Computed values

B11 AuTi; DFT (r2SCAN); volume: 16.8 Å³/atom [expt.: AuTi (Pm-3m): volume 17.23 Å³/atom (diffraction)]
BaBiO2I (space group Cmcm); r2SCAN+rVV10; volume: 24.8 Å³/atom [expt.: volume 24.69 Å³/atom (diffraction)]
Li2FeNiH6 (space group Fm-3m); DFT (r2SCAN); highest vibration at Γ, without the longitudinal shift: 1886 cm⁻¹; lowest optical vibration: 215 cm⁻¹; frequency of H in step with its own copies: 1143 cm⁻¹
cubic platinum dibismuthide (space group #225); r2SCAN+rVV10; theoretical band gap: 0.00 eV [expt.: PtBi2 (phase not stated): band gap 0 eV (a metal, no gap)]
rhombohedral BiGdS3 (space group #161); r2SCAN+rVV10; volume: 26.6 Å³/atom
monoclinic Zn6K2O7 (space group #12); DFT (r2SCAN); theoretical least direct gap: 1.62 eV
KLiSeO3 (space group Cmc21); DFT (r2SCAN); magnetic moment: 0.00 μB/atom
hexagonal HgCs6Se4 (space group #186); r2SCAN+rVV10; hydrostatic piezoelectric coefficient: 10.5 pC/N; least principal strain coefficient in a field along the polar axis: -17.1 pC/N; largest piezoelectric shear coefficient: 47.5 pC/N; largest coupling of a shear thickness vibration: 10.7 %
orthorhombic IrMoGe (space group #62); DFT (r2SCAN); density: 13.26 g/cm³; cohesive energy: 5.72 eV/atom; states at Fermi level: 0.156 per eV per atom
matlockite-type barium fluoride iodide; hybrid DFT (HSE06); theoretical least direct gap: 5.06 eV; density: 5.27 g/cm³; energy above competing phases: -40 meV/atom [expt.: BaIF (P4/nmm): density 5.45 g/cm³ (Eu-doped)]
orthorhombic Nb2O3BrCl3 (space group #33), no spin; DFT (r2SCAN); density: 3.10 g/cm³; cohesive energy: 5.06 eV/atom
rhombohedral In6CdCs (space group #166); DFT (r2SCAN); spin polarisation of the current, negative for the minority spin: 0.0 %; lowest plasma frequency of any direction: 2.23 eV; highest plasma frequency of any direction: 2.64 eV; resistivity times mean free path: 42.9 10⁻¹⁶ Ω m²; resistivity times mean free path, along the best axis: 34.4 10⁻¹⁶ Ω m²; resistivity times mean free path, along the worst axis: 48.9 10⁻¹⁶ Ω m²